Calculated properties

[PET-OMat-S (machine-learned potential)] RuIrNi [P3m1, No. 156]: Voigt–Reuss–Hill shear modulus = 143.7 GPa, VRH Young's modulus = 365.0 GPa, C11 = 505.7 GPa, C12 = 170.3 GPa, C13 = 137.4 GPa, C33 = 480.4 GPa
[PBE] Al3Ga2P3Sb2 [R3m]: heat of formation = -0.32 eV/atom
[revTPSS] NbAs [P63mc] (remark: doubtful): N(E) within ~0.2 eV of EF = 0.623 states/eV per atom
[MACE-MPA-0 (machine-learned potential)] CaCNi3 [Pm-3m, No. 221]: average volume per atom = 12.4 A^3/atom
[PET-OMat-S (machine-learned potential)] ordered In0.75Ga0.25 [Cmmm, No. 65], at 2 GPa (remark: doubtful: it relaxed to a cell whose proportions differ from the given one's by over 8%): lowest optical-branch frequency at the BZ center (negative for an imaginary mode) = 32.12 cm⁻¹
[r²SCAN] RbAgO [I4/mmm], -0.5% biaxial strain in the (100) plane: me* = 0.56 m0
[PBE+D3(BJ)] tungsten trioxide (WO3) [Cmcm, No. 63] (remark: doubtful): me* = 0.29 m0 [expt.: WO3 (P21/c): electron mass 0.9 m_e (298 K, approximate value)]
[PET-OMAD-S (machine-learned potential)] Re2MoO9 [Cmmm]: average volume per atom = 14.6 A^3/atom
[MACE-MPA-0 (machine-learned potential)] Mn2SeTe [P4mm] (remark: doubtful: it includes the strain energy of another functional's geometry): heat of formation = -0.22 eV/atom
[r²SCAN] ordered Ga0.4Al0.6Sb [Imm2, No. 44]: first-shell Ga bond distance (max.) = 2.664 Å
[PET-OMat-S (machine-learned potential)] FeCoPtNi [Pmmm]: B0 = 178 GPa
[PBEsol] Cd2HgZnS4 [P3m1, No. 156], P3m1 order with 30% unlike pairs: me* = 0.08 m0
[rVV10] InB3N2As2 [Pmm2, No. 25]: lowest optical-branch frequency at the BZ center (negative for an imaginary mode) = -434.7 cm⁻¹
[PBEsol] MoAl [Cmmm], +3% uniaxial strain along [100]: N(E) within ~0.2 eV of EF = 0.617 states/eV per atom, tension-positive uniaxial stress = 4.954 GPa
[PBEsol] Al3NP2 [C222, No. 21], +1% uniaxial strain along [100]: average volume per atom = 16.5 A^3/atom
[Stillinger-Weber (force field)] ordered ZnS0.5Se0.5 [P3m1, No. 156], +1% biaxial strain in the (0001) plane: average volume per atom = 21.6 A^3/atom
[PW91] cubic perovskite lanthanum cobaltite, at 3 GPa: N(E) within ~0.2 eV of EF = 0.749 states/eV per atom, spin polarization near the Fermi level = -76.26 %, max. atomic spin moment ms = 1.172 Bohr magnetons
[PET-MAD-S 1.6 (machine-learned potential)] TaW3Si8 [C2/m], +3% uniaxial strain along [100]: strain-induced change in total energy = 15.09 meV per atom, tension-positive uniaxial stress = 11.89 GPa
[optB88-vdW] GaAl4As5 [Cm], -2% uniaxial strain along [001]: theoretical energy band gap = 1.48 eV
[SevenNet-l3i5 (machine-learned potential)] rock-salt AgCl [Fm-3m], started as rocksalt: average volume per atom = 22.2 A^3/atom [expt.: volume 21.33 Å³/atom (diffraction)]
[MEAM (force field)] CoFe [P-6m2, No. 187], -0.5% biaxial strain in the (0001) plane (remark: without LO-TO splitting): highest phonon wavenumber at q = 0 (without LO–TO splitting) = 310 cm⁻¹
[GLLB-SC] 6H-silicon carbide [P6_3mc, No. 186], +1% uniaxial strain along [11-20]: theoretical energy band gap = 3.25 eV [expt.: unstrained SiC (6H, P63mc): band gap 2.86 eV (298 K, indirect)]
[LDA] GeSiCSn [P3m1, No. 156]: N(E) within ~0.2 eV of EF = 0.077 states/eV per atom
[MACE-MPA-0 (machine-learned potential)] Si2GeSb4 [P2_1/m, No. 11]: average volume per atom = 32.4 A^3/atom
[PBEsol] MgO [Pm-3n]: theoretical energy band gap = 2.84 eV [expt.: MgO (Fm-3m): band gap 7.8 eV (direct)]
[PBEsol] CaZrC4 [P-1, No. 2], +3.6% biaxial strain in the (001) plane: first-shell Zr bond distance (max.) = 2.607 Å, strain along the (001) plane normal = -4.042 %
[MS2] Zn4SnSeTe4 [P4mm] (remark: doubtful: it includes the strain energy of another functional's geometry): heat of formation = 0.04 eV/atom
[GLLB-SC] ZrSi5N8 [I-4, No. 82]: me* = 0.43 m0
[LDA] Ru3Ni [Immm, No. 71], at 3 GPa: N(E) within ~0.2 eV of EF = 1.099 states/eV per atom, ⟨vF⟩ = 3.506 10⁵ m/s
[PBEsol] Co3NiSi4 [R3], +1.5% biaxial strain in the (0001) plane, other dimensions held: N(E) within ~0.2 eV of EF = 0.397 states/eV per atom, strain-induced change in total energy = 7.733 meV per atom, average in-plane stress (σxx + σyy)/2 (tensile > 0) = 7.593 GPa
[HSE06@PBE] 4H-zinc sulfide [P6_3mc, No. 186], +1.2% biaxial strain in the (0001) plane: theoretical energy band gap = 3.08 eV [expt.: unstrained ZnS (4H, P63mc): band gap 3.85 eV]
[SevenNet-l3i5 (machine-learned potential)] K3S2O [P3], -1.6% biaxial strain in the (0001) plane: average volume per atom = 26.6 A^3/atom